Calculated properties

When 4H-Ge is calculated with LDA (VWN) (remark: doubtful: it includes the strain energy of another functional's geometry), the relative energy E_rel (reference: P43212 structure) is -108.8 meV per atom.
We ran PBEsol on monoclinic In3Al3NSb5 (Pm) and found that its density is 5.290 g/cc, its mean nearest-neighbour (NN) spacing is 2.480 Å, its length of lattice vector a is 7.472 Å, its lattice constant b is 4.197 Å, its c lattice constant is 10.49 Å and its conventional unit cell angle β is 90.35 °.
When antifluorite Na2O is calculated with PBEsol, the atomic volume is 14.1 A^3/atom. Experimentally, it has a volume of 14.25 Å³/atom (diffraction).
We ran SevenNet-0 (machine-learned potential) on rhombohedral LaBiFe2O6 (R3) and found that its elastic modulus C44 is 51.01 GPa, its isotropic Poisson ratio (VRH) is 0.273, its speed of sound (longitudinal, polycrystalline) is 4.829 km/s, its transverse sound velocity vt of the polycrystalline aggregate is 2.697 km/s and its ΘD (elastic) is 383.0 K.
When Ga2S2Te (I41md) (at 4 GPa) is calculated with TPSS, the calculated E_gap is 1.74 eV.
We ran PBE on hexagonal AlAs (P6_3/mmc) and found that its average DOS within approximately ±0.2 eV of the Fermi level is 0.246 states/eV per atom and its average Fermi velocity is 4.600 10⁵ m/s.
When NaMo6Se8 (R-3) is calculated with PET-OMat-S (machine-learned potential), the atomic volume is 21.6 A^3/atom. Experiment gives it a volume of 20.66 Å³/atom (300 K, diffraction).
When ZrGeO4 (Cmmm) is calculated with LAK (remark: doubtful: it includes the strain energy of another functional's geometry), the formation enthalpy is -2.73 eV per atom.
When Ta5N6 (P63/mcm) (+1% uniaxial strain along [11-20]) is calculated with PBE (remark: doubtful), the average DOS within approximately ±0.4 eV of the Fermi level is 0.281 states/eV per atom.
When cubic Sn3C5 (P-43m) is calculated with PBEsol, the formation enthalpy is 1.13 eV per atom.
When TiWGe (P-62m) is calculated with r2SCAN, the average DOS within approximately ±0.2 eV of the Fermi level is 0.788 states/eV per atom.
When In3GaTe2Se2 (F222) (-1% uniaxial strain along [001]) is calculated with r2SCAN, the energy difference ΔE with respect to the unstrained lattice is 0.373 meV per atom and the applied uniaxial stress (σ > 0 for tension) is -0.355 GPa.